Calculated properties

crystal, space group, system, experimental value, functional, remark, result
MgMnPd14, No. 123, "neutral palladium monovacancy (V_Pd) (site 1 of 5), 32-atom cell, from the pure elements", -, r2SCAN+rVV10, -, ΔE_f 1.48 eV
Ca3Au2Zn2Sb4, P-3m1, -, -, r2SCAN, -, density of states within about 0.4 eV of the Fermi energy 0.126 states/eV per atom
Cs2K4IBr5, No. 65, -, -, PBEsol, -, transverse acoustic velocity v_T in polycrystalline form 1.409 km s⁻¹; elastic Debye temperature θ_D 135.0 K
Y2Co3Al, No. 166, -, -, HSEsol, -, density of states within about 0.4 eV of the Fermi energy 0.486 states/eV per atom
tungsten dioxydichloride, No. 9, -, band gap 2.8 eV (UV-vis diffuse reflectance), HSE12s, -, computed VBM–CBM gap 3.23 eV
YCu2As2 (11-20), No. 164, 6.0 Å film, -, r2SCAN+SOC, -, density of states within about 0.2 eV of the Fermi energy 0.651 states/eV per atom
CdZn2SSe2, No. 21, -, -, r2SCAN, -, computed VBM–CBM gap 0.93 eV
Sr2PdAg, P21/m, -, -, r2SCAN, -, density of states within about 0.4 eV of the Fermi energy 0.454 states/eV per atom
AuCu2Sn3, No. 164, "aluminum substitutional on tin (Al_Sn) (site 2 of 3), 1 in 18", -, PBEsol, -, energy of substitution -0.08 eV
InBP2, No. 160, -, -, r2SCAN+SOC, -, density of states within about 0.4 eV of the Fermi energy 0.059 states/eV per atom
Ti3Ni3Ge2Si, P-62m, "(10-10) surface, 10.7 Å film", -, PBEsol, -, density of states within about 0.2 eV of the Fermi energy 0.879 states/eV per atom
AsPN2F4, No. 8, -, -, LDA, doubtful, hole eff. mass (directional harmonic avg.) 2.787 m₀
PtNi5 (110), No. 123, 3.6 Å film, -, r2SCAN, -, computed VBM–CBM gap 0.00 eV
In3AlN2As2, Pm, "neutral As-on-In antisite (site 2 of 6), 32-atom cell, from the pure elements", -, r2SCAN, -, ΔE_f 1.01 eV
TmNi2P2, I4/mmm, "(100) surface, 3.8 Å film", -, PBEsol, -, mean nearest-neighbor separation 2.287 Å; separation of the film's two opposite outermost atomic planes 2.111 Å; minimum atomic pair distance r_min 2.174 Å
YHf5N6, No. 12, "neutral nitrogen monovacancy (V_N) (site 1 of 2), 36-atom cell", -, r2SCAN, -, density of states within about 0.4 eV of the Fermi energy 0.291 states/eV per atom